Formula	Symmetry	Case	Functional	Remark	Result	lab value
LiCaP	P63/mmc	-	DFT (r2SCAN)	-	me* 0.52 m0	-
LaPtIn3	I4mm	-1% biaxial strain in the (001) plane	HISS	-	electronic density of states near the Fermi level (within about 0.2 eV) 0.391 states/eV per atom; elastic strain energy 0.686 meV atom⁻¹; ⟨σ∥⟩ (tension positive) -0.325 GPa	-
CaSn2	P-3m1	-	DFT (PBEsol)	-	isotropic shear modulus μ (Hill approximation) 16.86 GPa; aggregate Young's modulus Y (VRH) 44.32 GPa; second-order elastic constant C11 76.01 GPa; second-order elastic constant C12 36.12 GPa; second-order elastic constant C13 26.73 GPa; second-order elastic constant C33 44.58 GPa	-
Mg6GaAl	Amm2	-	DFT (PBEsol)	-	EPC constant λ 0.491; average distance an electron travels between collisions at room temperature 10.38 nm	-
RbKAuAs	P21/m	-	DFT (PBEsol)	-	calculated band gap Eg 0.89 eV	-
Na4Be4AsP3	I4mm	at 9 GPa	DFT (r2SCAN)	-	ε(0) 10.3	-
CdP2	Pna21	+2.4% biaxial strain in the (001) plane	hybrid DFT (HSE06)	without LO-TO splitting	highest optical phonon frequency at Γ 468 cm⁻¹	unstrained CdP2 (P43212): highest zone-centre phonon 465.7 cm⁻¹ (single crystal, infrared reflectance)
ZnWF6	R-3	-	DFT (PBEsol)	-	calculated band gap Eg 0.00 eV	-
VInSbF6	P3	-	SCAN+rVV10	doubtful	direction-averaged hole mass mh (harmonic mean) 6.734 m0	-
CdMgSeTe	I212121	-	DFT (r2SCAN)	without LO-TO splitting	highest optical phonon frequency at Γ 271 cm⁻¹	-
Hf2TiSnC4	P3m1	-	DFT (PBEsol)	-	average volume per atom 14.9 Å³/atom	-
BaCuInSn	R3m	on the lattice of BaPdInSn	SCAN	-	electronic density of states near the Fermi level (within about 0.2 eV) 0.449 states/eV per atom; mean Fermi velocity ⟨vF⟩ 4.009 10⁵ m/s	-
Au3GaSb2	I4/mmm	-	DFT (PBEsol)	-	average volume per atom 21.7 Å³/atom	-
In4PAsSb2	P3m1	-	DFT (r2SCAN)	-	lattice constant a 4.432 Å; unit cell dimension c 14.61 Å; crystal density 5.402 g/cm3; mean nearest-neighbour distance 2.684 Å	-
In5Al3As4Sb4	R3m	-	DFT (PBEsol)	-	calculated band gap Eg 0.00 eV	-
KCuCl2	I-42d	+0.75% biaxial strain in the (001) plane	r2SCAN+D4	without LO-TO splitting	highest optical phonon frequency at Γ 264 cm⁻¹	-
Ba2Lu2O5	P4/mmm	-	r2SCAN+D4	-	calculated band gap Eg 2.35 eV	-
zinc-blende CdS	F-43m	-1.5% uniaxial strain along [111]	PET-OMAD-S (machine-learned potential)	-	elastic strain energy 1.085 meV atom⁻¹; uniaxial stress (tension positive) -0.937 GPa	-
boron nitride (BN)	P-6m2	+1.5% uniaxial strain along [0001]	DFT (LDA)	-	elastic strain energy 0.044 meV atom⁻¹; uniaxial stress (tension positive) 0.417 GPa	-
NbWPd2	Pmmm	-	DFT (r2SCAN)	-	electronic density of states near the Fermi level (within about 0.2 eV) 0.644 states/eV per atom; directionally averaged bare plasma frequency 5.857 eV; orientation-averaged ρλ product 9.323 10⁻¹⁶ Ω m²	-
BaIn2O2	I41/amd	-	DFT (PBEsol)	-	E_f -1.08 eV atom⁻¹	-
YCo2P2	I4/mmm	-1.6% biaxial strain in the (100) plane	DFT (r2SCAN)	-	average volume per atom 13.4 Å³/atom	-
CdHg2Zn2Te5	R3m	-	hybrid DFT (HSE06)	-	average volume per atom 32.8 Å³/atom	-
Rb2CrBr4	I4/mmm	-	HISS	without LO-TO splitting	highest optical phonon frequency at Γ 232 cm⁻¹	-
ZnSi	R-3m	on the lattice of ZnAl	DFT (PBEsol)	-	calculated band gap Eg 0.00 eV	-
ZrW2N3	R32	on the lattice of TiW2N3	hybrid DFT (HSE06)	-	calculated band gap Eg 0.00 eV	-
BaCu2GeS4	P3121	+1.6% biaxial strain in the (0001) plane, other dimensions held	DFT (r2SCAN)	-	ε(0) 10.8	-
double perovskite strontium aluminum tantalate	Fm-3m	-	DFT (LDA)	-	average ε∞ 4.400; long-wavelength index of refraction (isotropic average) 2.098; birefringence n∥ − n⊥ relative to the optic axis 0.000	-
Rb2CaCl2I2	I4/mmm	at 1.5 GPa	MACE-MPA-0 (machine-learned potential)	-	average volume per atom 36.3 Å³/atom	-
TiSi2S6	P-31m	-	vdW-DF2	-	E_f -0.82 eV atom⁻¹	-
chalcopyrite AuInTe2	-	-	MACE-MPA-0 (machine-learned potential)	-	isotropic shear modulus μ (Hill approximation) 10.99 GPa; aggregate Young's modulus Y (VRH) 30.39 GPa; second-order elastic constant C11 52.23 GPa; second-order elastic constant C12 38.22 GPa; second-order elastic constant C13 39.22 GPa; second-order elastic constant C33 50.98 GPa	-
Ga4Bi3Sb	P-43m	-	MS2	doubtful: it includes the strain energy of another functional's geometry	ΔH_mix relative to GaSb (F-43m) and GaBi (F-43m) 3.126 meV atom⁻¹	-